Task: estimate the r2SCAN result for monoclinic Rh3NiY4 (space group Pm, no. 6).
Answer: shear modulus 30 GPa and Young's modulus 82 GPa

Q: What does PBEsol give for orthorhombic HfSc2Se4 (space group Cmmm, no. 65)?
A: The shear modulus is 46 GPa and the Young's modulus is 113 GPa.

Q: What does r2SCAN+rVV10 give for Mg3HgTe4 (space group R3m)?
A: The shear modulus is 13 GPa and the Young's modulus is 35 GPa.

Q: What does r2SCAN give for triclinic Nb7CuLi24O28 (space group P1, no. 1)?
A: The shear modulus is 51 GPa and the Young's modulus is 129 GPa.

Q: What does r2SCAN give for hexagonal ZnY4N3 (space group P63/mmc, no. 194)?
A: The shear modulus is 66 GPa and the Young's modulus is 165 GPa.

Task: estimate the r2SCAN result for trigonal Fe2CaI8 (space group P-3m1, no. 164).
Answer: shear modulus 4 GPa and Young's modulus 10 GPa

Task: estimate the PBEsol result for tetragonal Be2Pt2CeN (space group I4/mmm, no. 139).
Answer: shear modulus 60 GPa and Young's modulus 162 GPa

Task: estimate the r2SCAN result for orthorhombic CuSbTe (space group Pnma, no. 62).
Answer: shear modulus 24 GPa and Young's modulus 61 GPa

Task: estimate the r2SCAN+rVV10 result for ErAlF6 (space group Fm-3m).
Answer: shear modulus 48 GPa and Young's modulus 125 GPa

Q: What does r2SCAN give for Zr3Ni3N (space group Fd-3m)?
A: The shear modulus is 96 GPa and the Young's modulus is 246 GPa.

Task: estimate the r2SCAN+D4 result for trigonal Th2Dy (space group P-3m1, no. 164).
Answer: shear modulus 34 GPa and Young's modulus 84 GPa

Task: estimate the r2SCAN+rVV10 result for Cs2HfSe3 (space group Cmcm).
Answer: shear modulus 10 GPa and Young's modulus 26 GPa

Task: estimate the r2SCAN result for NbW3Mo2 (space group Imma).
Answer: shear modulus 129 GPa and Young's modulus 336 GPa

Task: estimate the r2SCAN result for hexagonal AlNiHo (space group P-62m, no. 189).
Answer: shear modulus 39 GPa and Young's modulus 103 GPa

Task: estimate the r2SCAN+rVV10 result for Eu2MgZn (space group P4/mmm).
Answer: shear modulus 22 GPa and Young's modulus 53 GPa

Q: What does r2SCAN give for tetragonal AuZr2 (space group I4/mmm, no. 139)?
A: The shear modulus is 47 GPa and the Young's modulus is 126 GPa.

Q: What does r2SCAN+rVV10 give for Pt2Te (space group P63/mmc)?
A: The shear modulus is 48 GPa and the Young's modulus is 132 GPa.

When AlTi3C (Pm-3m) is measured, the shear modulus is 83.4 GPa (powder) and the Young's modulus is 208.9 GPa (powder).
Task: estimate the r2SCAN result for cubic AlTi3C (space group Pm-3m, no. 221).
Answer: shear modulus 109 GPa and Young's modulus 267 GPa

Task: estimate the r2SCAN result for monoclinic Zr8O2N3 (space group C2/m, no. 12).
Answer: shear modulus 63 GPa and Young's modulus 169 GPa

Task: estimate the r2SCAN+U result for triclinic Mg3Co3As4O16 (space group P-1, no. 2).
Answer: shear modulus 63 GPa and Young's modulus 161 GPa

Task: estimate the PBEsol result for Ba3In2Sn3 (space group Cmcm).
Answer: shear modulus 17 GPa and Young's modulus 43 GPa

Task: estimate the r2SCAN result for Ti6ZnSn (space group Pm-3).
Answer: shear modulus 62 GPa and Young's modulus 157 GPa

Q: What does r2SCAN give for Fe5Pd7 (space group C2/m)?
A: The shear modulus is 55 GPa and the Young's modulus is 150 GPa.

Q: What does r2SCAN give for monoclinic SnY3Se2 (space group C2/c, no. 15)?
A: The shear modulus is 44 GPa and the Young's modulus is 109 GPa.